We ran DFT-r2SCAN on Sc<sub>3</sub>Hf<sub>2</sub>AlRh<sub>6</sub> in Immm, #71 ((010) plane strained biaxially by -3.6%) and found that its volume is 16 Å³/atom. We ran DFT-HSE06 on MgRhSi in P-62m, #189 and found that its theoretical band gap is 0.0 eV. We ran CAM-B3LYP on rhombohedral cesium iridium sulfide CsIrS2 in R-3m and found that its theoretical smallest direct gap is 5.448 eV. When PbSiCSn in R3m, #160 is calculated with PET-OMat-S (machine-learned potential), the lowest optical phonon at the zone centre (negative if imaginary) is 21.33 cm⁻¹. When Mg<sub>5</sub>ZnTeS<sub>2</sub>Se<sub>3</sub> in P1, #1 is calculated with DFT-r2SCAN, the electron effective mass is 0.22 m_e. We ran DFT-r2SCAN on Al<sub>2</sub>PSb in Pmc2<sub>1</sub>, #26 (at 6 GPa) and found that its lowest optical phonon at the zone centre (negative if imaginary) is 50.14 cm⁻¹, its mean lattice thermal conductivity at 300 K is 30.97 W/(m K) and its mean lattice thermal conductivity at 300 K with a single isotope of each element is 31.45 W/(m K). We ran DD-r2SCANH on YGaAl<sub>2</sub>N<sub>4</sub> in Pmm2, #25 (+2.4% uniaxial deformation along [010]) and found that its theoretical band gap is 3.7 eV. When PdGeS<sub>4</sub> in P-1, #2 is calculated with HSE06+D3(BJ), the theoretical band gap is 1.0 eV. When Ga<sub>2</sub>NAs in P3m1, #156 ((0001) plane strained biaxially by -1%) is calculated with DFT-r2SCAN, the resistivity at 300 K is 39 μΩ cm. We ran PBEsol+DMFT on Mn<sub>3</sub>Fe<sub>2</sub>RuNi<sub>3</sub>Ga<sub>3</sub> in Imm2, #44 and found that its largest lasting moment of a d shell in the paramagnet is 3.246 μB and its largest instantaneous moment of a d shell is 3.473 μB. When titanium ditelluride in P6<sub>3</sub>/mmc, #194 is calculated with DFT (LDA), the volume is 25 Å³/atom. Measurements on TiTe2 (P-3m1) find a volume of 26.76 Å³/atom (diffraction). We ran r2SCAN+rVV10 on YNiHgGe<sub>2</sub> in I-4m2, #119 and found that its volume is 18 Å³/atom.